DFT results

According to mBEEF, a neutral In-on-Bi antisite (site 2 of 2) in Bi3In12Sn (space group P4/mmm, no. 123) (32-atom cell) (remark: doubtful) has a density of states within about 0.4 eV of the Fermi level of 0.441 states/eV per atom.

At the r2SCAN+rVV10 level, CaIn4NaNi4 (space group P-1, no. 2) shows a density of states within about 0.4 eV of the Fermi level of 0.583 states/eV per atom and an energy of mixing from NaNi2In2 and CaNi2In2 in the C2/m structure of -1.372 meV/atom.

According to SG4, Al3Ru8Ti5 (space group P2/m, no. 10) has a density of states within about 0.4 eV of the Fermi level of 0.481 states/eV per atom.

According to HISS, a neutral N interstitial in GeTiV (space group I4/mmm, no. 139) (30-atom cell) has a density of states within about 0.4 eV of the Fermi level of 0.354 states/eV per atom.

According to DFT (r2SCAN), a neutral Sc-site vacancy (next to 8 Au) in Au3PtSc4 (space group Pmmm, no. 47) (32-atom cell) has a density of states within about 0.4 eV of the Fermi level of 0.637 states/eV per atom.

According to DFT (r2SCAN), a neutral Zn-on-Al antisite in Al3Ge2Mg3Zn (space group P31m, no. 157) (27-atom cell) has a density of states within about 0.4 eV of the Fermi level of 0.247 states/eV per atom.

At the r2SCAN+SOC level, Cu2PbSn3 (space group Pn-3m, no. 224) (remark: doubtful) shows a density of states within about 0.4 eV of the Fermi level of 0.508 states/eV per atom and an energy of mixing from CuSn2 and CuPb2 in the Fm-3m structure of 18.95 meV/atom.

At the DFT (r2SCAN) level, AuIn2Pd8 (space group C2/m, no. 12) shows a density of states within about 0.4 eV of the Fermi level of 0.567 states/eV per atom.

According to r2SCAN+D4, a S dopant on a Se site in As3La6Se2Te (space group P-1, no. 2) (1 in 6) has a density of states within about 0.4 eV of the Fermi level of 0.407 states/eV per atom.

According to DFT (PBEsol), Cr substituting for Mn in MnFe4 (space group R-3m) (1 in 7) (remark: doubtful) has a density of states within about 0.4 eV of the Fermi level of 1.090 states/eV per atom, a spin polarisation near the Fermi level of 37.22 %, a net spin moment of the cell of 62.86 μB and a largest spin moment on one atom of 2.100 μB.

At the r2SCAN+rVV10 level, a neutral Sc-site vacancy (8-fold site) in Sc6SiZn5 (space group Cmmm, no. 65) (36-atom cell) shows a density of states within about 0.4 eV of the Fermi level of 0.674 states/eV per atom.

At the hybrid DFT (HSE06) level, a Hf dopant on a Ca site in CaIrLa (space group Pnma, no. 62) (1 in 8) shows a density of states within about 0.4 eV of the Fermi level of 0.513 states/eV per atom.

At the DFT (LDA) level, Sb substituting for Sn in Ni3Sn (space group P63/mmc) (1 in 6) shows a density of states within about 0.4 eV of the Fermi level of 0.836 states/eV per atom.

At the SOGGA level, a neutral O-site vacancy (next to 1 Ta and 2 V) in O4TaV (space group I-4m2, no. 119) (30-atom cell) shows a density of states within about 0.4 eV of the Fermi level of 0.406 states/eV per atom, a spin polarisation near the Fermi level of 78.33 %, a net spin moment of the cell of 11.33 μB and a largest spin moment on one atom of 2.006 μB.

At the HISS level, a neutral Al-site vacancy in AlNiTi2 (space group I4/mmm, no. 139) (32-atom cell) shows a density of states within about 0.4 eV of the Fermi level of 0.623 states/eV per atom.

According to DFT (r2SCAN), Mo2CrPtN (space group P4/mmm) (remark: doubtful) has a density of states within about 0.4 eV of the Fermi level of 0.730 states/eV per atom, a spin polarisation near the Fermi level of 0.05 % and a largest spin moment on one atom of 2.156 μB.

At the r2SCAN+D3(BJ)-ATM level, a Ge dopant on a C site in CSi2 (space group I41/amd, no. 141) (1 in 10) shows a density of states within about 0.4 eV of the Fermi level of 0.107 states/eV per atom.

According to DFT (LDA), a Sn dopant on a Ga site (14-fold site) in Ga3NiRh2 (space group P4/mmm, no. 123) (1 in 12) has a density of states within about 0.4 eV of the Fermi level of 0.464 states/eV per atom.

According to optB88-vdW, Ag2CuSn (space group P4/mmm, no. 123) has a density of states within about 0.4 eV of the Fermi level of 0.307 states/eV per atom.

At the TM level, TiIr3 (space group P63/mmc) shows a density of states within about 0.4 eV of the Fermi level of 0.813 states/eV per atom.

In the lab, NiFe (alloy, Fm-3m) shows an ordered moment of 2.6 μB (for Fe, neutron diffuse scattering). According to BEEF-vdW, NiFe (space group P63/mmc) has a density of states within about 0.4 eV of the Fermi level of 1.019 states/eV per atom, a spin polarisation near the Fermi level of -51.78 % and a largest spin moment on one atom of 2.502 μB.

At the vdW-DF2 level, a neutral Fe-site vacancy in AlFe2Si (space group Pm-3m, no. 221) (32-atom cell) shows a density of states within about 0.4 eV of the Fermi level of 0.616 states/eV per atom, a spin polarisation near the Fermi level of -28.21 %, a net spin moment of the cell of 3.756 μB and a largest spin moment on one atom of 1.601 μB.

At the DFT (r2SCAN) level, a Co dopant on a Fe site (site 1 of 2) in Fe2PtTa (space group I-4m2, no. 119) (1 in 18) shows a density of states within about 0.4 eV of the Fermi level of 0.608 states/eV per atom, a spin polarisation near the Fermi level of -50.18 %, a net spin moment of the cell of 36.76 μB and a largest spin moment on one atom of 2.586 μB.

At the DFT (LDA) level, Cr3Se8Sn2 (space group C2/m, no. 12) shows a density of states within about 0.4 eV of the Fermi level of 0.470 states/eV per atom, a spin polarisation near the Fermi level of 38.81 % and a largest spin moment on one atom of 2.970 μB.